Compound & Space group & System & Method & Remark & Result & experiment \\
\hline
MoP & P63/mmc & -1% biaxial strain in the (0001) plane & PET-OMat-S (machine-learned potential) & - & volume 14.4 Å3/atom & unstrained MoP (P-6m2): volume = 14.35 Å³/atom (diffraction) \\
MgHf2B6 & P6/mmm & - & DFT (PBEsol) & - & bulk modulus B 227 GPa & - \\
HfFeIr2 & P4/mmm & - & MACE-MPA-0 (machine-learned potential) & - & Hill-averaged shear modulus GH 95.76 GPa; VRH-averaged elastic modulus E 249.6 GPa; elastic stiffness coefficient c11 299.3 GPa; elastic stiffness coefficient c12 147.6 GPa; elastic stiffness coefficient c13 182.3 GPa; elastic stiffness coefficient c33 282.2 GPa & - \\
Tl2PdO2 & Immm & - & MACE-MPA-0 (machine-learned potential) & - & E_f -0.57 eV atom⁻¹ & - \\
MnMoIr6 & P-6m2 & FM configuration & DFT-LDA & - & net magnetic moment μ 0.26 μB per atom & - \\
Fe3Pt2Pd & P4/mmm & up-up-down spin configuration & r2SCAN meta-GGA & - & net magnetic moment μ 0.58 μB per atom & - \\
Re3Ir & Pm-3m & -2% biaxial strain parallel to (001) & HSE12 & - & density of electronic states g(E) within roughly 0.2 eV on either side of the Fermi level 0.438 states/eV per atom; mean Fermi speed 8.845 10⁵ m/s & - \\
GaAlNBi & Pmn2_1 & +2.4% biaxial strain parallel to (010) & rev-vdW-DF2 & - & volume 20.5 Å3/atom & - \\
Ba2CdSe2F2 & P-4m2 & - & r2SCAN meta-GGA & - & calculated Eg^dir 2.386 eV & - \\
NiAuAg3In & P-6m2 & - & PET-OMat-S (machine-learned potential) & without LO-TO splitting & highest optical phonon frequency at Γ 171 cm-1 & - \\
LiZrPtIn & P4/nmm & - & DFT (PBEsol) & - & E_f -0.64 eV atom⁻¹ & - \\
Li5NI2 & Immm & using the Li5NBr2 cell parameters & PBEsol+D3(BJ) & - & me* 0.36 m₀ & - \\
orthorhombic MnCoSi & Pnma & -2% uniaxial strain parallel to [010] & DFT (PBEsol) & - & volume 11.4 Å3/atom & unstrained MnCoSi (Pnma): volume = 12.34 Å³/atom (diffraction) \\
CaSn2Te3 & P-3m1 & - & PET-OMat-S (machine-learned potential) & - & Hill-averaged shear modulus GH 22.62 GPa; VRH-averaged elastic modulus E 56.81 GPa; elastic stiffness coefficient c11 66.07 GPa; elastic stiffness coefficient c12 19.32 GPa; elastic stiffness coefficient c13 29.84 GPa; elastic stiffness coefficient c33 59.01 GPa & - \\
WHfSiGe3 & C2 & - & PET-OMat-S (machine-learned potential) & - & E_f -0.18 eV atom⁻¹ & - \\
MgTiCdGa & Pmmm & - & DFT (PBEsol) & - & 589 nm reflectivity 47.90 %; refractive index n (λ = 589 nm) 3.197; optical constant k at λ = 589 nm 2.633; refractive index n (λ = 193 nm) 0.587; optical constant k at λ = 193 nm 2.433 & - \\
TaCo2 & Fd-3m & external pressure of 12 GPa & EAM (force field) & - & volume 12.3 Å3/atom & TaCo2 (Fd-3m) at ambient pressure: volume = 12.59 Å³/atom (diffraction) \\
CsGeBiCl6 & P312 & - & r2SCAN meta-GGA & - & me* 0.87 m₀ & - \\
CoAg6 & R-3m & - & EAM (force field) & - & bulk modulus B 111 GPa & - \\
γ′-tetracobalt nitride & - & +2% strain along the [001] axis, no transverse cell relaxation & AM05+SOC & - & net magnetic moment μ 1.24 μB per atom & - \\
SnPbAs2 & R3m & using the SnSbAs2 cell parameters & r2SCAN+rVV10 & - & bulk modulus B 34 GPa & - \\
Rb4HfSe4 & I-42m & - & HSE06 hybrid DFT & - & calculated band gap Eg 3.00 eV & - \\
Pb2HfNbO6 & P4/mmm & - & rSCAN & doubtful & density of electronic states g(E) within roughly 0.2 eV on either side of the Fermi level 0.418 states/eV per atom & - \\
Zr2Pt2GaBi & I-42d & -1% biaxial strain parallel to (110) & DD-r2SCANH+SOC & - & calculated band gap Eg 1.14 eV & - \\
BeSnGe2P4 & I-4 & - & PET-OMAD-S (machine-learned potential) & - & lowest zone-centre optic mode frequency (negative when imaginary) 40.48 cm-1 & - \\
CdSn3O4 & I4mm & external pressure of 6 GPa & DFT-LDA & - & volume 14.6 Å3/atom & - \\
Sc5Pb3 & P63/mcm & - & WC & - & density of electronic states g(E) within roughly 0.4 eV on either side of the Fermi level 0.799 states/eV per atom & - \\
Ga3AlTeSe3 & P3m1 & - & HSE06+D3 & - & volume 26.6 Å3/atom & - \\
TaAl8 & I4/mmm & - & TASK & - & density of electronic states g(E) within roughly 0.2 eV on either side of the Fermi level 0.493 states/eV per atom & - \\
GeIrF6 & R-3 & - & SevenNet-l3i5 (machine-learned potential) & - & E_f -1.75 eV atom⁻¹ & - \\
MnRh2In & P4/mmm & -2% biaxial strain in the (001) plane & optB86b-vdW & - & net magnetic moment μ 1.08 μB per atom & - \\
Sc4BAs2 & I4/mmm & - & optB88-vdW & - & calculated band gap Eg 0.00 eV & - \\